When Bi2Se3 (R-3m) is measured, the volume is 28.38 Å³/atom (diffraction). At the r2SCAN+rVV10 level, Bi₂Se₃ (bismuth(III) selenide) in P2₁/m shows a volume of 31 Å³ per atom. At the r2SCAN meta-GGA level, Mg2Hg2S3Se in R3m (-2% biaxial strain in the (11-20) plane) shows a volume of 25 Å³ per atom. According to rSCAN, NbPdGa in P6₃/mmc has a volume of 16 Å³ per atom. According to PET-MAD-S 1.6 (machine-learned potential), La₆Te₄SO in C2/m (at 2 GPa) has a volume of 29 Å³ per atom. At the optB88-vdW level, Na₂AgAuTe₂ in P6̄m2 shows a volume of 27 Å³ per atom. At the TPSS level, RuPdCuGa in Pmmm shows a volume of 13 Å³ per atom. According to mBEEF, MgRhCuIn in Pmmm has a volume of 15 Å³ per atom. At the r2SCAN meta-GGA level, ordered Sn₀.₂₅Si₀.₇₅ in P4̄m2 (-3% uniaxial strain along [100]) shows a volume of 23 Å³ per atom. According to MACE-MPA-0 (machine-learned potential), MgPbTi₂O₆ in Pmm2 has a volume of 14 Å³ per atom. According to Stillinger-Weber (force field), Cd3HgS2Se2 in P3m1 has a volume of 26 Å³ per atom. At the r2SCAN-L level, MgZnGe₂As₄ in I4̄ shows a volume of 24 Å³ per atom. According to MACE-MPA-0 (machine-learned potential), InGa2AlSb4 in P-42m has a volume of 31 Å³ per atom. At the GGA-PBEsol level, Rh₂PtSn in P4/mmm shows a volume of 15 Å³ per atom. According to r2SCAN meta-GGA, Y2Zn4AlGa3 in C222 has a volume of 18 Å³ per atom. According to EAM (force field), AgPt in P4/nmm (4 + 4 superlattice) has a volume of 16 Å³ per atom. At the r2SCAN meta-GGA level, Cs2NaCaF6 in Fm-3m (at 6 GPa) shows a volume of 16 Å³ per atom. According to PET-OMat-S (machine-learned potential), TaAgAl in P4/nmm has a volume of 17 Å³ per atom. Experimentally, unstrained Ge2N2O (Cmc21) has a volume of 13.68 Å³/atom (diffraction). According to GGA-PBEsol, Ge₂N₂O in Cmc2₁ (+2% uniaxial strain along [010]) has a volume of 14 Å³ per atom. At the PET-OMat-S (machine-learned potential) level, Zr₃ZnIn₂ in P4/mmm shows a volume of 21 Å³ per atom. At the PET-OMat-S (machine-learned potential) level, CsKNaSb in P-3m1 (-1.5% uniaxial strain along [11-20]) shows a volume of 43 Å³ per atom. At the PET-OMat-S (machine-learned potential) level, CoAl₃ in P6₃/mmc shows a volume of 14 Å³ per atom. At the GGA-PBEsol level, Ru₂IrAg in Pmmm shows a volume of 14 Å³ per atom. In experiments on SnO2 (P42/mnm), the volume is 11.91 Å³/atom (diffraction). According to vdW-DF-C09, SnO₂ (tin dioxide) in C2/m has a volume of 15 Å³ per atom. At the HISS level, Au₃SnBi₂ in Fmmm shows a volume of 25 Å³ per atom.